formula; symmetry; case; functional; remark; result; experiment
NbTiCSi; R3m; at 6 GPa; r²SCAN; -; "a-axis lattice constant 3.043 Å; cell length c 19.73 Å; calculated density 5.694 g/cm^3; mean nearest-neighbor separation 2.264 Å; ⟨d_NN⟩ (Nb site, 3-fold coordination) 2.177 Å"; -
Ba2ZrHfO6; P4/mmm; on the lattice of Ba2ZrTiO6; HSE06; -; calculated minimum direct energy gap 5.084 eV; -
Al3InNAs3; Cm; +2% isotropic strain within the (001) plane; PBEsol; -; "strain energy 5.267 meV per atom; direction-averaged in-plane stress σ_ip (positive for tension) 2.068 GPa"; -
T′-La438; -; +2% isotropic strain within the (001) plane; PBE; -; lattice strain perpendicular to the (001) planes -1.162 %; -
wurtzite BP; P63mc; +2% biaxial strain in the (0001) plane, other dimensions held; GFN1-xTB (tight binding); -; "strain energy 12.44 meV per atom; direction-averaged in-plane stress σ_ip (positive for tension) 7.949 GPa"; -
RhPbPAs; P3m1; -; PBEsol; -; enthalpy of formation 0.00 eV atom⁻¹; -
2H-tungsten diselenide; P63/mmc; -3.6% [0001] uniaxial strain; MACE-MPA-0+D3(BJ) (machine-learned potential); -; "strain energy 8.258 meV per atom; uniaxial stress (+ tensile, − compressive) -3.771 GPa"; -
ReRu9; P-6m2; -0.5% biaxial strain in the (0001) plane; LDA; -; "electronic DOS in a window of about ±0.2 eV centered on the Fermi energy 0.774 states/eV per atom; strain energy 2.029 meV per atom; direction-averaged in-plane stress σ_ip (positive for tension) -4.012 GPa"; -
diamond cubic silicon; Fd-3m; -; PBEsol; without LO-TO splitting; top zone-centre optical mode 509 1/cm; highest zone-centre phonon 520.9 cm⁻¹ (Raman)
TaV; R-3m; -; r2SCAN+rVV10; -; "electronic DOS in a window of about ±0.2 eV centered on the Fermi energy 1.638 states/eV per atom; average Fermi velocity 3.799 10⁵ m/s"; -
CrLaGe3; P63/mmc; +1.5% [11-20] uniaxial strain; PET-OMat-S (machine-learned potential); -; "strain energy 2.116 meV per atom; uniaxial stress (+ tensile, − compressive) 2.350 GPa"; -
SnPtS4; P3m1; -; LDA; doubtful; directional harmonic mean hole mass ⟨1/m_h*⟩⁻¹ 1.015 m_0; -
Al4NiPt3; R3; -; LDA; -; cell volume per atom 13.7 A^3/atom; -
VTa2N3; P-6; -; PBEsol; doubtful; electronic DOS in a window of about ±0.2 eV centered on the Fermi energy 0.190 states/eV per atom; -
NiPdP; P-62m; -; LDA; -; electronic DOS in a window of about ±0.2 eV centered on the Fermi energy 0.628 states/eV per atom; -
kesterite CZTSe; I-4; (001)-plane biaxial strain: +2.4%, cell clamped out of plane; PET-MAD-S 1.6 (machine-learned potential); -; "strain energy 10.17 meV per atom; direction-averaged in-plane stress σ_ip (positive for tension) 2.784 GPa"; -
tungsten ditelluride (WTe2); -; 2D sheet; LAK; -; valence band maximum below the vacuum level 4.68 eV; -
cubic barium stannate; Pm-3m; (110)-plane biaxial strain: +2.4%, cell clamped out of plane; PBE; -; "strain energy 15.47 meV per atom; direction-averaged in-plane stress σ_ip (positive for tension) 6.726 GPa"; -
ordered Sc0.6Ga0.4N; R-3m; -; PET-OMat-S (machine-learned potential); -; enthalpy of formation -1.17 eV atom⁻¹; -
TaTiSi4; F222; -; PBEsol; -; "calculated density 6.713 g/cm^3; mean nearest-neighbor separation 2.531 Å; a-axis lattice constant 4.777 Å; unit-cell parameter b 8.249 Å; cell length c 8.566 Å; ⟨d_NN⟩ (Ta site, 10-fold coordination) 2.682 Å"; -
Bi4Te3Se3; -; sheet, +0.75% biaxial strain in its plane; r2SCAN+D3(BJ); -; valence band maximum below the vacuum level 5.92 eV; -
germanium monoxide (GeO); Cmc21; at 4 GPa; rev-vdW-DF2; -; electron effective mass m* 0.32 m_0; -
MnCl3; R3; -; LDA; -; calculated energy gap 0.23 eV; -
ordered GeS0.5Se0.25Te0.25; Pm; -; rev-vdW-DF2; -; "d_min(Se–first shell) 2.603 Å; longest Se–X distance (X = first-shell neighbor) 2.613 Å"; -
indium monoselenide (InSe); -; 2D sheet, +1% in-plane biaxial strain; LDA; doubtful; directional harmonic mean hole mass ⟨1/m_h*⟩⁻¹ 3.114 m_0; -
CeOS; F-43m; -; WC; -; calculated energy gap 1.10 eV; -
rock-salt CaTe; Fm-3m; -; PBE+D3; -; calculated minimum direct energy gap 2.545 eV; -
lanthanum lutetium oxide (LaLuO3); C2/m; +1% [100] uniaxial strain; r²SCAN; -; cell volume per atom 14.8 A^3/atom; -
K2AgCoF6; Fm-3m; -; PBE; -; cell volume per atom 15.7 A^3/atom; -
GaBCO; -; sheet; LDA; doubtful; valence band maximum below the vacuum level 6.63 eV; -
Pb3Si; R3m; -; revTPSS; -; electronic DOS in a window of about ±0.2 eV centered on the Fermi energy 0.291 states/eV per atom; -
AlMgSi; P4/nmm; -; rev-vdW-DF2; -; bulk modulus B 61 GPa; -